Experimentally, CdSe (P63mc) has a bulk modulus of 55 GPa. Within DFT-r2SCAN, cadmoselite (CdSe) is found to have a bulk modulus of 51 GPa.

When La2O2Te (I4/mmm) is measured, a = 4.113, c = 13.08 Å (diffraction). Within optB86b-vdW, La2O2Te (space group I4/mmm, no. 139) is found to have a lattice constant a of 4.113 Å and a lattice constant c of 12.996 Å.

Within HSE06+D3, Ba2B10O17 (space group P-1) is found to have a calculated least direct gap of 7.85 eV.

Experiment gives Cs2TeI6 (Fm-3m) a = 11.72 Å (cubic). vacancy-ordered double perovskite Cs2TeI6 was studied in rev-vdW-DF2, where its lattice constant a equals 11.683 Å.

calcium iridium oxide (CaIrO3) (space group Cmcm, no. 63) was studied in B3LYP, where its formation energy equals -1.90 eV/atom.

In experiments on Pr2O3 (P-3m1), the formation enthalpy is -1810 kJ/mol, or -3.751 eV/atom (powder, 298 K, solution calorimetry). Within MS2, A-type Pr2O3 (space group P-3m1) is found to have a formation energy of -3.37 eV/atom.

In experiments on C (Fd-3m), the volume is 5.67 Å³/atom (313 K, diffraction). C (space group Fd-3m) was studied in PBE0, where its volume equals 5.6 Å³/atom.

In experiments on GdAlO3 (Pnma), a = 5.29, b = 7.44, c = 5.25 Å (powder XRD, on the paper's own axes). GdAlO3 perovskite (space group Pnma) was studied in r2SCAN+rVV10, where its lattice constant a equals 5.287 Å, its lattice constant b equals 7.425 Å and its lattice constant c equals 5.237 Å.

In experiments on Ge (Fd-3m), the volume is 22.64 Å³/atom (298 K, diffraction). Within DFT-PBE, α-Ge is found to have a volume of 23.9 Å³/atom.

Measurements on ZrFe2 (Fd-3m) find an ordered moment of 0.32 μB (for Zr, opposite to the moments of iron, at 4.2 K, by polarised neutron diffraction, on a single crystal) and an ordered moment of 2.11 μB (for Fe, leaving out a diffuse negative magnetisation, at 4.2 K, by polarised neutron diffraction, on a single crystal). Within rVV10, cubic Laves phase ZrFe2 is found to have a spin moment of Zr of 0.37 μB and a spin moment of Fe of 1.83 μB.

Experimentally, AuTeI (P21/c) has a volume of 32.36 Å³/atom (diffraction). AuTeI (space group P21/c, no. 14) was studied in r2SCAN+D3, where its volume equals 33.0 Å³/atom.

α-KNO3 (space group Pnma, no. 62) was studied in PBE0, where its electronic permittivity equals 1.98.